Calculated properties

Compound	Symmetry	Case	observed	Method	Calculated band gap [eV]
copper(I) ferrite (CuFeO₂)	#194	spins up-down-up-down	CuFeO2 (R-3m): band gap 1.15 eV (optical)	MN15-L	0.00
Cs2LiMnI6	P-3m1	-	-	WC	0.00
Co-Ag-Al compound Co₂Ag₃Al₃	#123	-	-	PBEsol+DMFT	0.00
alpha-CF4	C2/c	at 2 GPa	-	HSE06+D3	12.30
ordered Mg₂Sn₀.₅Si₀.₅O₄	#156	-	-	HSE06	4.79
Co3PtNi2	I41/amd	-1.2% biaxial strain in the (001) plane	-	r2SCAN	0.00
In2AsP	Imma	-	-	LDA	0.00
yttrium scandium oxide (Y₃ScO₆)	#148	-	-	TPSSh	5.66
C₅H₈Se₃	#15	-	-	revM06	4.29
ordered TiSnS₂.₅Se₁.₅	#156	-	-	HSE06+D3	0.73
La₄SbTe₃	#65	-	-	HSE06	0.00
pseudobrookite-type Ga₂TiO₅	-	-	-	LDA	2.83
Li₂InBS₄	#40	-	-	HSE06	2.53
In₂Al₄P₃Sb₃	#115	-	-	mTASK	1.60
gallium scandium oxide (GaScO₃)	#160	-	-	B3LYP	3.98
AgPbSeF	#129	-	-	HSE06	2.02